First-principles data

Ba2Pr3As4Br (space group R-3m) was studied in r²SCAN+rVV10 (remark: 4f levels left out), where its calculated bandgap energy equals 0.00 eV.

Within r²SCAN, for the best-conducting or the mean polarisation, Li3CuS8 (space group R-3) is found to have a lowest plasmon energy for the electric field along the most conductive direction or averaged over directions of 1.88 eV.

Within DFT-r2SCAN, orthorhombic strontium stannate (space group Pnma) is found to have a G-modulus of 86 GPa and a modulus of elasticity of 218 GPa.

NiV2O6 (nickel metavanadate) (space group P2_1/c) was studied in DFT-r2SCAN, where its maximum local moment m_max equals 1.55 Bohr magnetons, its magnetisation μ0M equals 0.00 T and its ferromagnetic stabilization energy relative to the lowest competing magnetic order equals -8 meV per magnetic atom.

wurtzite-derived beryllium silicon nitride (carriers: holes, per-atom: 0.1) was studied in DFT-r2SCAN, where its SC transition temperature (r2SCAN, hole-doped, 0.1 h⁺/atom) equals 13.4 K, its superconducting Tc from an anisotropic r2SCAN calculation at a hole concentration of 0.1 per atom equals 13.7 K, its λ (r2SCAN, 0.1 holes/atom) equals 0.61 and its ω_log (r2SCAN, 0.1 holes/atom) equals 51.3 meV.

wurtzite beryllium telluride was studied in DFT-r2SCAN, where its G-modulus equals 42 GPa and its modulus of elasticity equals 103 GPa.

Experiment gives MgAl2O4 (Fd-3m) a thermal conductivity of 15 W/(m K) (ceramic). normal spinel magnesium aluminum oxide (temperature: 300) was studied in Boltzmann equation in r²SCAN, where its r2SCAN direction-averaged lattice thermal conductivity κL at 300 K equals 35.8 W m-1 K-1, its smallest principal value of the lattice thermal conductivity tensor at 300 K from the Boltzmann transport equation with r²SCAN equals 35.79 W m-1 K-1, its ratio of κL in the most conductive direction to that in the least conductive at 300 K (Boltzmann transport, r²SCAN) equals 1.00, its ⟨Γ/ω⟩ (phonon BTE, r2SCAN, 300 K) equals 0.77 % and its wave-like tunneling fraction of the lattice thermal conductivity at 300 K from the Boltzmann transport equation with r2SCAN equals 3.38 %.

Y2Sc3Se5 (space group R-3m) was studied in DFT-r2SCAN, where its relative spread of the superconducting gap Δk across the Fermi surface in r2SCAN equals 55 %, its r2SCAN superconducting coherence length in the clean limit equals 277 nm, its λL (clean limit, r2SCAN) equals 78 nm, its r2SCAN-calculated λ × mean-squared phonon energy equals 151 meV² and its ω_log (r2SCAN) equals 14.8 meV.

YMnAsO6 (space group P312) was studied in a learned potential, at 300 K with vibrations, on a structure that the potential relaxed and DFT didn't, where its V(300 K) from an ML potential including phonons equals 11.13 Å³ per atom.

Measurements on YbVO4 (I41/amd) find a volume of 12.87 Å³/atom (diffraction). zircon-type ytterbium orthovanadate was studied in DFT-r2SCAN, where its atomic volume equals 12.8 Å³ per atom.

As measured, GeO2 (P3221) has a formation enthalpy of -132.6 kcal/mol (hexagonal). α-quartz germania was studied in DFT-HSE06, where its formation energy from the elements equals -1.68 eV/atom.

Within r²SCAN+rVV10, In2VTe4 (space group P-3m1) is found to have a calculated bandgap energy of 0.54 eV.

Within DFT-PBEsol, YZrTaN4 (space group Pnma) is found to have a G-modulus of 67 GPa and a modulus of elasticity of 176 GPa.

TmMgGa (space group P-62m) was studied in anisotropic Eliashberg theory in r²SCAN, where its anisotropic Migdal–Eliashberg critical temperature Tc calculated with r²SCAN equals 0.0 K.

Within DD-RSH-CAM with r²SCAN's spin-orbit coupling, Ca7Pb6La2Ge6Si3O34 (space group Pm) is found to have a calculated bandgap energy of 5.22 eV.

When SiC (hexagonal, P63mc) is measured, the mean surface energy is 3 J/m². The (0001) face of SiC (silicon carbide) (space group P6_3/mmc) was studied in DFT-r2SCAN, where its surface energy γ equals 2.24 J/m2.

Within DFT-r2SCAN, Nb2Mn3Ni (space group P63/mmc) is found to have an atomic volume of 14.2 Å³ per atom.

Na2B14P2O5N14H2 (space group P-1) was studied in DFT-HSE06, where its calculated bandgap energy equals 5.73 eV.

Within DFT-r2SCAN, Cs4MgBi2 (space group P21/c) (temperature: 300) is found to have a phonon thermal conductivity κph in the direction where it is highest, from the Boltzmann equation with r2SCAN at 300 K of 0.28 W m-1 K-1, a Tr(κL)/3 of the isotopically pure material at 300 K (BTE, r2SCAN functional) of 0.26 W m-1 K-1, a fractional four-phonon contribution to the inverse lifetime of heat-carrying phonons at 300 K from Boltzmann transport theory at the r2SCAN level of 14.5 %, a phonon mean free path at 50% cumulative lattice thermal conductivity at 300 K (BTE, r2SCAN) of 10.0 nm, a κph,a (300 K, r2SCAN BTE) of 0.24 W m-1 K-1 and a b-axis lattice thermal conductivity at 300 K from the Boltzmann transport equation with r2SCAN of 0.28 W m-1 K-1.

beta-NaFeO2-type zinc germanium nitride was studied in r²SCAN+rVV10, where its G-modulus equals 103 GPa and its modulus of elasticity equals 262 GPa.

Sb4O4BrF3 (space group P-1) was studied in r²SCAN+rVV10, where its D_calc equals 5.33 g/cc, its signed distance to the hull of all other phases (positive above) equals 20 meV/atom and its cohesive energy per atom equals 3.95 eV/atom.

TaBO4 (space group I41/amd) (temperature: 300) was studied in DFT-r2SCAN, where its phonon thermal conductivity κph in the direction where it is highest, from the Boltzmann equation with r2SCAN at 300 K equals 51.86 W m-1 K-1, its Tr(κL)/3 of the isotopically pure material at 300 K (BTE, r2SCAN functional) equals 46.17 W m-1 K-1, its fractional four-phonon contribution to the inverse lifetime of heat-carrying phonons at 300 K from Boltzmann transport theory at the r2SCAN level equals 2.5 %, its phonon mean free path at 50% cumulative lattice thermal conductivity at 300 K (BTE, r2SCAN) equals 185.5 nm, its κph,a (300 K, r2SCAN BTE) equals 43.09 W m-1 K-1 and its b-axis lattice thermal conductivity at 300 K from the Boltzmann transport equation with r2SCAN equals 43.09 W m-1 K-1.

HfTiNb4S18 (space group Pm) was studied in vdW-DF-cx, where its atomic volume equals 17.9 Å³ per atom.

Within r²SCAN+rVV10, Ge2SbTe2 (space group R3m) is found to have a formation energy from the elements of -0.03 eV/atom.

NaMo3Tc3Te3Se5 (space group P1) was studied in r²SCAN+rVV10, where its atomic volume equals 22.2 Å³ per atom.

Within DFT-r2SCAN, a LiZn2AlS4(110) slab (space group I-4) is found to have a surface energy γ of 0.74 J/m2.

Within DFT-r2SCAN, Sc3Al5O12 (space group Ia-3d) is found to have a fraction of the positive contribution to thermal expansion canceled by modes with negative Grüneisen parameters at 300 K (r2SCAN) of 0.00 % and a mean linear thermal expansion coefficient at 300 K within the full quasi-harmonic approximation (r2SCAN) of 8.7 ppm/K.

As measured, V2O5 (Pmmn) has an optical gap of 2.38 eV (orthorhombic layered (Pmmn), optical reflectance). Within DD-r²SCANH, α-V2O5 (space group Pmmn) is found to have a calculated bandgap energy of 3.73 eV.

ThZr2N4 (space group Fd-3m) was studied in r²SCANh, where its calculated minimum direct band gap equals 1.97 eV, its D_calc equals 7.46 g/cc and its signed distance to the hull of all other phases (positive above) equals 45 meV/atom.

Within Boltzmann equation in r²SCAN, Sc2PdB3C3Bi (space group R3) (temperature: 300) is found to have an average lattice thermal conductivity at 300 K from the Boltzmann transport equation with r2SCAN of 18.29 W m-1 K-1, a minimum over directions of the r2SCAN lattice thermal conductivity (LTC) at 300 K of 3.17 W m-1 K-1, a r2SCAN anisotropy ratio (max/min) of the lattice thermal conductivity κL at 300 K of 8.1, a mean fractional phonon linewidth ⟨Γ/ω⟩ at T = 300 K from r²SCAN of 1.1 % and a wave-like tunneling fraction of the lattice thermal conductivity at 300 K from the Boltzmann transport equation with r2SCAN of 1.27 %.

IrVO4 (space group I4_1md) (non-spin-polarized) was studied in r²SCAN+U, where its D_calc equals 8.27 g/cc.

a NiCuBe2(110) slab (space group Fm-3m) (non-spin-polarized) was studied in DFT-r2SCAN, where its surface energy γ equals 2.11 J/m2.